Computed values

r2SCAN+U with independent particles and HSE06's gap, at long wavelengths gives Nd4Ni3MnO12 (P-1) (gap: HSE06, wavelength: 633, thickness: 200) a static refractive index in the independent-particle approximation of 2.89 and an independent-particle birefringence Δn in the long-wavelength limit of 0.076.

As measured, HfO2 (monoclinic, P21/c) has a refractive index of 2.03 (film, at 550 nm, spectroscopic ellipsometry). r2SCAN with independent particles and HSE06's gap, at long wavelengths gives monoclinic HfO2 (P21/c) (gap: HSE06, wavelength: 589, thickness: 500) a static refractive index in the independent-particle approximation of 2.06 and an independent-particle birefringence Δn in the long-wavelength limit of 0.070.

r2SCAN with independent particles and r2SCANh's gap, at long wavelengths gives stannite Cu2ZnSiTe4 (gap: own, wavelength: 589, thickness: 500) a static refractive index in the independent-particle approximation of 3.125 and an independent-particle birefringence Δn in the long-wavelength limit of 0.122.

r2SCAN with independent particles and r2SCANh's gap, at long wavelengths predicts that Li2Mg3Si2 (R3m) (gap: own, wavelength: 589, thickness: 500) has a static refractive index in the independent-particle approximation of 3.627 and an independent-particle birefringence Δn in the long-wavelength limit of 0.057.

r2SCAN+rVV10 with independent particles and HSE06's gap, at long wavelengths gives LiGeSbSe3 (P3m1) (gap: HSE06, wavelength: 1550, thickness: 500) a static refractive index in the independent-particle approximation of 4.21 and an independent-particle birefringence Δn in the long-wavelength limit of 0.255.

r2SCAN with independent particles and HSE06's gap, at long wavelengths gives Cs2IrOCl5 (Cmcm) (gap: HSE06, wavelength: 589, thickness: 500) a static refractive index in the independent-particle approximation of 1.85 and an independent-particle birefringence Δn in the long-wavelength limit of 0.063.

When SrWO4 (I41/a) is measured, the refractive index is 1.8618 (at 589 nm, in the basal plane). r2SCAN with independent particles and HSE06's gap, at long wavelengths gives tetragonal strontium tungstate (gap: HSE06, wavelength: 589, thickness: 500) a static refractive index in the independent-particle approximation of 1.91 and an independent-particle birefringence Δn in the long-wavelength limit of 0.030.

r2SCAN with independent particles and HSE06's gap, at long wavelengths gives cadmium titanium oxide (Pnma) (gap: HSE06, wavelength: 589, thickness: 500) a static refractive index in the independent-particle approximation of 2.36 and an independent-particle birefringence Δn in the long-wavelength limit of 0.016.

r2SCAN+U with independent particles and HSE06's gap, at long wavelengths predicts that CdNi2TeO6 (R3) (gap: HSE06, wavelength: 589, thickness: 500) has a static refractive index in the independent-particle approximation of 2.039 and an independent-particle birefringence Δn in the long-wavelength limit of 0.021.

r2SCAN with independent particles and HSE06's gap, at long wavelengths predicts that SrScSi4N7 (P63mc) (gap: HSE06, wavelength: 589, thickness: 500) has a static refractive index in the independent-particle approximation of 2.14 and an independent-particle birefringence Δn in the long-wavelength limit of 0.008.

Experimentally, PbS (Fm-3m) has a refractive index of 4.3 (galena, at 589 nm). r2SCAN with independent particles and HSE06's gap, at long wavelengths gives galena (lead sulphide) (Fm-3m) (gap: HSE06, wavelength: 248, thickness: 500) a static refractive index in the independent-particle approximation of 3.64 and an independent-particle birefringence Δn in the long-wavelength limit of 0.000.

r2SCAN+rVV10 with independent particles and G0W0's gap, at long wavelengths gives pyrochlore Mn2In2O7 (gap: G0W0, wavelength: 589, thickness: 30) a static refractive index in the independent-particle approximation of 2.49 and an independent-particle birefringence Δn in the long-wavelength limit of 0.000.

r2SCAN with independent particles and HSE06's gap, at long wavelengths predicts that La2I3Cl3 (P-6) (gap: HSE06, wavelength: 589, thickness: 500) has a static refractive index in the independent-particle approximation of 2.10 and an independent-particle birefringence Δn in the long-wavelength limit of 0.025.

r2SCAN with independent particles and HSE06's gap, at long wavelengths predicts that Ba3MgTaNbO9 (P3m1) (gap: HSE06, wavelength: 589, thickness: 500) has a static refractive index in the independent-particle approximation of 2.07 and an independent-particle birefringence Δn in the long-wavelength limit of 0.021.

r2SCAN+rVV10 with independent particles and r2SCAN+rVV10's gap, at long wavelengths gives MgIn2N2 (R-3m) (gap: own, wavelength: 276, thickness: 500) a static refractive index in the independent-particle approximation of 3.06 and an independent-particle birefringence Δn in the long-wavelength limit of 0.517.

r2SCAN+U+rVV10 with independent particles and HSE06's gap, at long wavelengths predicts that PbMn2Cl6 (P-31m) (gap: HSE06, wavelength: 589, thickness: 500) has a static refractive index in the independent-particle approximation of 1.93 and an independent-particle birefringence Δn in the long-wavelength limit of 0.002.

r2SCAN with independent particles and HSE06's gap, at long wavelengths predicts that In2Mo3O12 (Pbcn) (gap: HSE06, wavelength: 589, thickness: 500) has a static refractive index in the independent-particle approximation of 1.79 and an independent-particle birefringence Δn in the long-wavelength limit of 0.006.

r2SCAN+rVV10 with independent particles and HSE06's gap, at long wavelengths predicts that barium dititanate (C2) (gap: HSE06, wavelength: 589, thickness: 500) has a static refractive index in the independent-particle approximation of 2.16 and an independent-particle birefringence Δn in the long-wavelength limit of 0.016.

r2SCAN with independent particles and HSE06's gap, at long wavelengths gives cubic spinel zinc indate (gap: HSE06, wavelength: 589, thickness: 500) a static refractive index in the independent-particle approximation of 1.951 and an independent-particle birefringence Δn in the long-wavelength limit of 0.000.

r2SCAN+U with independent particles and r2SCAN+U's gap, at long wavelengths predicts that Zn3CoFe8O16 (Cm) (gap: own, wavelength: 589, thickness: 50) has a static refractive index in the independent-particle approximation of 2.30 and an independent-particle birefringence Δn in the long-wavelength limit of 0.024.

r2SCAN with independent particles and HSE06's gap, at long wavelengths gives KPt2S3 (R-3m) (gap: HSE06, wavelength: 1550, thickness: 500) a static refractive index in the independent-particle approximation of 2.76 and an independent-particle birefringence Δn in the long-wavelength limit of 0.610.

r2SCAN+rVV10 with independent particles and HSE06's gap, at long wavelengths gives AgPbSbS3 (P21/c) (gap: HSE06, wavelength: 589, thickness: 500) a static refractive index in the independent-particle approximation of 3.106 and an independent-particle birefringence Δn in the long-wavelength limit of 0.141.

r2SCAN with independent particles and r2SCANh's gap, at long wavelengths predicts that Na3Bi2(BO3)3 (P21/c) (gap: own, wavelength: 589, thickness: 500) has a static refractive index in the independent-particle approximation of 1.85 and an independent-particle birefringence Δn in the long-wavelength limit of 0.134.

r2SCAN with independent particles and r2SCANh's gap, at long wavelengths predicts that Si3As4 (P-43m) (gap: own, wavelength: 589, thickness: 500) has a static refractive index in the independent-particle approximation of 3.539 and an independent-particle birefringence Δn in the long-wavelength limit of 0.000.